Simulation summary

PET-OMat-S (machine-learned potential) gives ordered Al0.125In0.125Ga0.75As (I-42m, #121) (+1% uniaxial strain along [100]) a cell volume per atom of 24.6 Å³/atom.

DFT-PBEsol predicts that ordered Ge0.4375Si0.5625 (Pm, #6) (-1.2% biaxial strain in the (010) plane) has a cell volume per atom of 20.9 Å³/atom.

DFT-PBE predicts that Li2SrNb2O7 (Cmcm, #63) (+0.75% biaxial strain in the (001) plane) has a cell volume per atom of 12.2 Å³/atom. As measured, unstrained Li2SrNb2O7 (Cmcm) has a volume of 11.74 Å³/atom (diffraction).

PBE+D3(BJ) gives Ti3MoS8 (P-6m2, #187) (+2.4% uniaxial strain along [11-20]) a cell volume per atom of 18.2 Å³/atom.

Stillinger-Weber (force field) predicts that Cd7S6Se (R3m) (-1.5% biaxial strain in the (0001) plane) has a cell volume per atom of 24.7 Å³/atom.

PET-MAD-S 1.6 (machine-learned potential) predicts that Ba3WO6 (Fm-3m, #225) has a cell volume per atom of 17.3 Å³/atom.

DFT-PBE predicts that CrCo2BSb (Cmcm, #63) has a cell volume per atom of 12.6 Å³/atom.

PET-OMat-S (machine-learned potential) predicts that cubic double perovskite Ba2YTaO6 (+2% uniaxial strain along [110]) has a cell volume per atom of 15.6 Å³/atom.

DFT-r2SCAN gives HfTi2Mo3N6 (P3m1, #156) (+1.6% biaxial strain in the (0001) plane) a cell volume per atom of 10.4 Å³/atom.

PET-OMat-S (machine-learned potential) gives Ga2SbAs (P3m1) a cell volume per atom of 26.9 Å³/atom.

PET-OMAD-S (machine-learned potential) predicts that TiSi2TaC4 (P3m1) has a cell volume per atom of 11.9 Å³/atom.

DFT-PBEsol predicts that Zr3Fe6Sn2C (P-3m1) has a cell volume per atom of 13.5 Å³/atom.